compound	symmetry	case	lab value	method	remark	result
CrO3	Ama2	+1.5% uniaxial strain along [001], other dimensions held	unstrained CrO3 (Ama2): optical gap 2.0 eV	HSE06	doubtful: the step to a band edge, which was taken from another method's bands, may not hold here	calculated VBM–CBM gap 3.27 eV
Mo3SnS4Se4	#25	-2.25% (010) biaxial strain	-	GFN1-xTB (tight binding)	doubtful: it relaxed to a cell whose proportions differ from the given one's by over 8%	DOS within ~0.4 eV of E_F 0.281 states/eV per atom; E_strain 9.949 meV/atom; mean biaxial stress (tension positive) -3.785 GPa
ordered Hg0.25Zn0.75Te	#156	ε_biax = +3% in the (11-20) plane, all other strains zero	-	PBE	-	E_strain 15.61 meV/atom; mean biaxial stress (tension positive) 2.459 GPa
molybdenum titanium chromium nitride (MoTiCr2N4)	#10	-	-	LDA (VWN)	-	DOS within ~0.2 eV of E_F 0.573 states/eV per atom; spin polarisation near the Fermi level 14.01 %; largest atomic spin magnetic moment 2.017 μB
CaCdZnS3	P3m1	-1% biaxial strain in the (0001) plane	-	vdW-DF-C09	-	mean atomic volume 24.6 Å3/atom
terbium cobalt oxide (TbCo7O12)	#204	-	-	PBE+U	-	formation energy per atom -1.60 eV atom⁻¹
CaCl2-type VO2	Pnnm	-	VO2 (P21/c): volume 9.79 Å³/atom (diffraction)	MACE-MPA-0 (machine-learned potential)	-	mean atomic volume 10.3 Å3/atom
PtSSe	-	nanosheet, biaxially strained in plane by +2%	-	PBEsol	-	E_strain 9.728 meV/atom; mean in-plane 2D stress (positive = tensile) 1.989 N/m
nickel aluminum germanide (Ni7Al2Ge2)	#187	-	-	MACE-MPA-0 (machine-learned potential)	without LO-TO splitting	top zone-centre optical mode 375 cm^-1
MoSi2-type Hf2Cu	-	-	a = 3.17, c = 11.133 Å (X-ray powder diffraction)	PBEsol	-	cell parameter a 3.137 Å; lattice parameter c 10.98 Å; mass density 12.92 g/cc; average nearest-neighbor distance 2.802 Å
magnesium fluoride	#180	-	MgF2 (P42/mnm): optical gap 11.8 eV (single crystal)	PBE0@PBE	-	calculated minimum direct energy gap 9.413 eV
Ga2PAs	P-4m2	-	-	PBEsol	-	C13 54.48 GPa; C33 121.7 GPa; C44 60.74 GPa; VRH Poisson's ratio 0.242; empirically predicted hardness H_V 7.253 GPa; longitudinal sound speed in the polycrystalline material 5.435 km s⁻¹